Computed values

Q: What does rev-vdW-DF2 give for MoTi4N5 (I4/mmm, tetragonal)?
A: The DOS near EF (about ±0.2 eV) is 0.440 states/eV per atom.

Task: estimate the DFT (LDA) result for SrMoS3 (Pm-3m, cubic).
Answer: DOS near EF (about ±0.2 eV) 0.536 states/eV per atom

Q: What does DFT-PBEsol give for LaCuZnGe2 (I-4m2, tetragonal)?
A: The DOS near EF (about ±0.2 eV) is 0.428 states/eV per atom.

Q: What does DFT (LDA) give for V7Ru (I4/mmm)?
A: The DOS near EF (about ±0.2 eV) is 1.119 states/eV per atom.

Task: estimate the DFT-PBEsol result for MgAu2Ga (Fm-3m, cubic) (+2.4% (001) biaxial strain).
Answer: DOS near EF (about ±0.2 eV) 0.285 states/eV per atom

Q: What does DFT-PBEsol give for NiAuAg4 (P4/mmm, tetragonal)?
A: The DOS near EF (about ±0.2 eV) is 0.507 states/eV per atom.

Task: estimate the DFT (r2SCAN) result for Mn4GaPb3 (R3) (on the lattice of Mn4GaGe3).
Answer: DOS near EF (about ±0.2 eV) 0.464 states/eV per atom, spin polarization near EF -45.99 % and largest local spin magnetic moment μ_spin 2.727 Bohr magnetons

Task: estimate the DFT (r2SCAN) result for BaIr2BAs (I4mm, tetragonal) (sheared by +5.4% between the [110] and [001] axes).
Answer: DOS near EF (about ±0.2 eV) 0.274 states/eV per atom, E_strain 7.039 meV per atom and shear stress τ 2.136 GPa

Task: estimate the WC result for MnIr2Al3 (P4/mmm, tetragonal).
Answer: DOS near EF (about ±0.2 eV) 0.449 states/eV per atom, spin polarization near EF -73.19 % and largest local spin magnetic moment μ_spin 1.589 Bohr magnetons

Task: estimate the LAK result for L12 Ag3In (+3.6% [111] uniaxial strain, lateral dimensions fixed).
Answer: DOS near EF (about ±0.2 eV) 0.292 states/eV per atom and mean carrier speed at the Fermi energy 12.78 10⁵ m/s

Q: What does DFT-PBEsol give for TaV2C2 (R-3m)?
A: The DOS near EF (about ±0.2 eV) is 0.529 states/eV per atom.

Q: What does DFT (r2SCAN) give for NbV2P (Cmcm, orthorhombic) (-1% (001) biaxial strain)?
A: The DOS near EF (about ±0.2 eV) is 0.531 states/eV per atom, the E_strain is 3.443 meV per atom and the average in-plane stress (tensile positive) is -3.979 GPa.

Q: What does TASK give for B2 RuAl (Pm-3m, cubic)?
A: The DOS near EF (about ±0.2 eV) is 0.707 states/eV per atom and the mean carrier speed at the Fermi energy is 6.239 10⁵ m/s.

Q: What does GAM give for Au3Ni4Si (P4/mmm) (at 9 GPa) (remark: doubtful: the average over energy may be far from the value at the Fermi level itself, and can even change the other way)?
A: The DOS near EF (about ±0.2 eV) is 0.840 states/eV per atom.

Task: estimate the DFT-PBEsol result for La2AuCdSi2 (P-6m2, hexagonal).
Answer: DOS near EF (about ±0.2 eV) 0.853 states/eV per atom

Task: estimate the OFR2 result for CrTi2HfN4 (R3m).
Answer: DOS near EF (about ±0.2 eV) 0.317 states/eV per atom, spin polarization near EF -22.18 % and largest local spin magnetic moment μ_spin 2.285 Bohr magnetons

Q: What does DFT-PBEsol give for CuZnAs (P63mc, hexagonal) (-3% (11-20) biaxial strain)?
A: The DOS near EF (about ±0.2 eV) is 0.084 states/eV per atom, the E_strain is 13.64 meV per atom and the average in-plane stress (tensile positive) is -4.386 GPa.

Task: estimate the SCAN result for MoAs2 (Cmc21, orthorhombic) (at p = 3 GPa).
Answer: DOS near EF (about ±0.2 eV) 0.158 states/eV per atom

Q: What does DFT-PBEsol give for Ta5W3 (P4/mmm, tetragonal)?
A: The DOS near EF (about ±0.2 eV) is 0.907 states/eV per atom.

Q: What does r2SCAN+rVV10 give for TaWNiAl (F-43m, cubic)?
A: The DOS near EF (about ±0.2 eV) is 0.620 states/eV per atom and the mean carrier speed at the Fermi energy is 2.039 10⁵ m/s.

Q: What does DFT-PBEsol give for HfTiZr4Si4 (P4/m)?
A: The DOS near EF (about ±0.2 eV) is 0.883 states/eV per atom.

Task: estimate the DFT (r2SCAN) result for TaMo (Fd-3m, cubic) (in the WMo lattice).
Answer: DOS near EF (about ±0.2 eV) 0.641 states/eV per atom, G_Hill 86.04 GPa, E_VRH 235.1 GPa, elastic constant C11 451.7 GPa, elastic constant C12 213.7 GPa and elastic constant C44 69.11 GPa

Q: What does HSE12s give for TaMo3Ir2Co2 (Fmm2, orthorhombic) (remark: doubtful: the k-mesh, or the interpolation on it, may be too coarse)?
A: The DOS near EF (about ±0.2 eV) is 0.544 states/eV per atom.

Task: estimate the PBEsol+SOC result for Co2B (I4/mcm, tetragonal).
Answer: DOS near EF (about ±0.2 eV) 1.068 states/eV per atom, largest local spin magnetic moment μ_spin 0.910 Bohr magnetons and maximum magnitude of the site-projected orbital moment 0.033 Bohr magnetons
As measured, it has an ordered moment of 0.8 μB (tetragonal CuAl2-type, for Co).

Q: What does BEEF-vdW give for AlRu7 (P2/m, monoclinic) (in the AlCu7 lattice)?
A: The DOS near EF (about ±0.2 eV) is 0.978 states/eV per atom.

Task: estimate the DFT (r2SCAN) result for CrRu5Si4 (P4/mmm) (remark: not the ground state).
Answer: DOS near EF (about ±0.2 eV) 0.269 states/eV per atom, G_Hill 118.2 GPa, E_VRH 308.4 GPa, elastic constant C11 486.8 GPa, elastic constant C12 157.3 GPa and elastic constant C13 155.9 GPa

Q: What does vdW-DF2 give for Zr2PtIr3Si4 (P-4m2, tetragonal) (in the Zr2PtNi3Si4 lattice)?
A: The DOS near EF (about ±0.2 eV) is 0.455 states/eV per atom.

Task: estimate the SOGGA result for MoIrNi (P21/m, monoclinic) (-1.5% (001) biaxial strain).
Answer: DOS near EF (about ±0.2 eV) 0.748 states/eV per atom

Q: What does DFT-PBEsol give for Zn7InN2 (P4/mmm, tetragonal) (in the Mn7InN2 lattice) (remark: doubtful)?
A: The DOS near EF (about ±0.2 eV) is 0.237 states/eV per atom.

Task: estimate the hybrid DFT (HSE06) result for Mg5PdIn (P4/mmm, tetragonal).
Answer: DOS near EF (about ±0.2 eV) 0.284 states/eV per atom

Q: What does DFT (r2SCAN) give for Nb2PtNi (P21/m, monoclinic) (in the Hf2PtNi lattice)?
A: The DOS near EF (about ±0.2 eV) is 1.061 states/eV per atom.

Task: estimate the DFT-PBEsol result for Ru3Ir4Co (Amm2, orthorhombic) (uniaxial [100] strain of -1.5%).
Answer: DOS near EF (about ±0.2 eV) 1.024 states/eV per atom, E_strain 4.159 meV per atom and uniaxial normal stress (compression negative) -6.914 GPa